According to r2SCAN+D3(BJ)-ATM, BaHfSb2O8 (No. 12) (with the lattice vectors of BaHfAs2O8) (remark: without LO-TO splitting) has a maximum zone-center phonon frequency (no LO-TO splitting) of 879 1/cm. At the GFN1-xTB (tight binding) level, ordered Si0.5Ge0.5 (No. 44) (-2.4% (001) biaxial strain) (remark: without LO-TO splitting) shows a maximum zone-center phonon frequency (no LO-TO splitting) of 401 1/cm. In experiments on Si0.5Ge0.5 (diamond-type random alloy, Fd-3m), the highest zone-centre phonon is 490 cm⁻¹ (film, 300 K, Raman scattering). At the hybrid DFT (HSE06) level, Ga2Al3As3Sb2 (Imm2) (+3% biaxial strain in the (001) plane, other dimensions held) (remark: without LO-TO splitting) shows a maximum zone-center phonon frequency (no LO-TO splitting) of 348 1/cm. At the DFT (r2SCAN) level, LaY2NC2 (No. 164) (+1% (0001) biaxial strain) (remark: without LO-TO splitting) shows a maximum zone-center phonon frequency (no LO-TO splitting) of 466 1/cm. According to PET-MAD-S 1.6+D3(BJ) (machine-learned potential), ordered Zn0.5Cd0.5SiAs2 (No. 82) (remark: without LO-TO splitting) has a maximum zone-center phonon frequency (no LO-TO splitting) of 394 1/cm. At the HSE12 level, C11b Cr2Al (No. 139) (-1% uniaxial strain parallel to [100]) (remark: without LO-TO splitting) shows a maximum zone-center phonon frequency (no LO-TO splitting) of 454 1/cm. At the DFT (PBEsol) level, Ti2Ru3Al (No. 123) (remark: without LO-TO splitting) shows a maximum zone-center phonon frequency (no LO-TO splitting) of 371 1/cm. At the DFT (PBEsol) level, Bi2O2Se (I4/mmm) (+1% biaxial strain in the (100) plane) (remark: without LO-TO splitting) shows a maximum zone-center phonon frequency (no LO-TO splitting) of 427 1/cm. At the DFT (PBEsol) level, SrSn3S4 (No. 166) (remark: without LO-TO splitting) shows a maximum zone-center phonon frequency (no LO-TO splitting) of 249 1/cm. According to hybrid DFT (HSE06), RaCd2Sb2 (P-3m1) (at 4 GPa) (remark: without LO-TO splitting) has a maximum zone-center phonon frequency (no LO-TO splitting) of 153 1/cm. According to DFT (PBEsol), Li2PtO3 (C2/m) (at 10 GPa) (remark: without LO-TO splitting) has a maximum zone-center phonon frequency (no LO-TO splitting) of 628 1/cm. According to MACE-MPA-0 (machine-learned potential), GePb5C2 (P3m1) (remark: without LO-TO splitting) has a maximum zone-center phonon frequency (no LO-TO splitting) of 565 1/cm. According to SevenNet-l3i5 (machine-learned potential), V4NiPd (Cmmm) (+1.5% biaxial strain in the (001) plane) (remark: without LO-TO splitting) has a maximum zone-center phonon frequency (no LO-TO splitting) of 258 1/cm. According to DFT (r2SCAN), RbMgTlF4 (No. 107) (remark: without LO-TO splitting) has a maximum zone-center phonon frequency (no LO-TO splitting) of 444 1/cm. According to DFT (PBEsol), CrVO4-type indium phosphate (remark: without LO-TO splitting) has a maximum zone-center phonon frequency (no LO-TO splitting) of 1086 1/cm. According to DFT (r2SCAN), Li2CdI4 (No. 111) (remark: without LO-TO splitting) has a maximum zone-center phonon frequency (no LO-TO splitting) of 297 1/cm. At the DFT (r2SCAN) level, Sc2NbSiO7 (No. 8) (with the lattice vectors of Sc2NbVO7) (remark: without LO-TO splitting) shows a maximum zone-center phonon frequency (no LO-TO splitting) of 989 1/cm. At the DFT (r2SCAN) level, potassium fluoroselenite (KSeO2F) (No. 11) (+1.6% uniaxial strain parallel to [100]) (remark: without LO-TO splitting) shows a maximum zone-center phonon frequency (no LO-TO splitting) of 908 1/cm. At the optB88-vdW level, CdAt2 (No. 166) (remark: without LO-TO splitting) shows a maximum zone-center phonon frequency (no LO-TO splitting) of 118 1/cm. According to hybrid DFT (HSE06), Nb2W5 (No. 166) (+1% (0001) biaxial strain) (remark: doubtful: differences from other cells or methods may come from unequal k-meshes, smearings or other settings; without LO-TO splitting) has a maximum zone-center phonon frequency (no LO-TO splitting) of 251 1/cm. According to PET-MAD-S 1.6 (machine-learned potential), ordered GaP0.8Sb0.2 (No. 160) (at p = 1.5 GPa) (remark: without LO-TO splitting) has a maximum zone-center phonon frequency (no LO-TO splitting) of 391 1/cm. According to r2SCAN+D3(BJ)-ATM, LT-TiPtGe (remark: without LO-TO splitting) has a maximum zone-center phonon frequency (no LO-TO splitting) of 252 1/cm. According to PET-OMat-S (machine-learned potential), ScRhGa5 (P4/mmm) (remark: without LO-TO splitting) has a maximum zone-center phonon frequency (no LO-TO splitting) of 245 1/cm. At the hybrid DFT (HSE06) level, Cr2Ir (No. 227) (remark: without LO-TO splitting) shows a maximum zone-center phonon frequency (no LO-TO splitting) of 289 1/cm. At the EAM (force field) level, TaFePtPd (I-4m2) (remark: doubtful: it relaxed to a cell whose proportions differ from the given one's by over 8%; without LO-TO splitting) shows a maximum zone-center phonon frequency (no LO-TO splitting) of 214 1/cm. According to HISS, SrTaN2 (R-3m) (on the lattice of CaTaN2) (remark: without LO-TO splitting) has a maximum zone-center phonon frequency (no LO-TO splitting) of 700 1/cm. At the PET-OMat-S (machine-learned potential) level, Na2CuAsS4 (No. 121) (with the lattice vectors of Na2CuSbS4) (remark: without LO-TO splitting) shows a maximum zone-center phonon frequency (no LO-TO splitting) of 345 1/cm. At the DFT (r2SCAN) level, Ni4HgSb (No. 12) (remark: without LO-TO splitting) shows a maximum zone-center phonon frequency (no LO-TO splitting) of 222 1/cm. According to PET-MAD-S 1.6 (machine-learned potential), Ti5Ru (P4/mmm) (remark: without LO-TO splitting) has a maximum zone-center phonon frequency (no LO-TO splitting) of 292 1/cm. At the N12 level, Cd2Hg3STe4 (Cm) (-0.8% uniaxial strain along [010]) (remark: without LO-TO splitting) shows a maximum zone-center phonon frequency (no LO-TO splitting) of 249 1/cm. According to hybrid DFT (HSE06), MgBeZn2S4 (No. 160) (remark: without LO-TO splitting) has a maximum zone-center phonon frequency (no LO-TO splitting) of 610 1/cm. At the DFT (r2SCAN) level, ordered Cd0.75Zn0.25O (No. 6) ([001], [010] shear strain component = +3.6%) (remark: without LO-TO splitting) shows a maximum zone-center phonon frequency (no LO-TO splitting) of 510 1/cm.